Simulation summary

crystal	space group	system	functional	remark	result	measured
Mo2BC	Amm2	-	PBEsol	-	transverse sound velocity v_t of the polycrystalline aggregate 3.907 km/s; Debye temperature from elastic constants 607.0 K	Mo2BC (orthorhombic, Cmcm): Debye temperature = 529 K (polycrystal, calorimetric, computed per mole of Mo atoms, not per all atoms)
monoclinic ordered TiSi0.5Ge0.5	#10	-	HSE06	-	frequency of the lowest Γ-point optical mode (negative values denote imaginary frequencies) 95.31 cm⁻¹	-
Ti2MoSi	Ama2	-	PBEsol	doubtful	bulk resistivity at room temperature 108 μΩ·cm	-
Ag2B	P-3m1	-	r²SCAN	-	formation energy from the elements 0.3 eV atom⁻¹	-
orthorhombic CdO2Sr	#62	on the lattice of SrZnO2	r2SCAN+D3(BJ)-ATM	-	ε(0) 11	-
monoclinic Al4As3GaNP	#8	-	r²SCAN	doubtful	direction-averaged hole mass m_h (harmonic mean) 0.443 m0	-
open-framework Si (Si24)	Cmcm	+1.6% uniaxial strain along [010], other dimensions held	DD-r2SCANH	-	calculated E_gap 1.1 eV	unstrained Si (Si24, Cmcm): band gap = 1.35 eV (quasi-direct)
cubic FeMnSnV	#216	-	HSE06	doubtful	calculated E_gap 0.9 eV	-
Ga5As4P	Imm2	-	PET-OMat-S (machine-learned potential)	without LO-TO splitting	highest optical phonon frequency at Γ 339 cm⁻¹	-
monoclinic AcBiNa2Se4	#10	-	r²SCAN	-	direction-averaged hole mass m_h (harmonic mean) 0.521 m0	-
hexagonal KO	#187	-	r²SCAN	without LO-TO splitting	highest optical phonon frequency at Γ 779 cm⁻¹	KO (Cmce): highest zone-centre phonon = 762 cm⁻¹ (powder, Raman)
SrGa2B2N	I4/mmm	-	MS2	-	density of electronic states g(E) within roughly 0.2 eV on either side of the Fermi level 0.199 states/eV per atom	-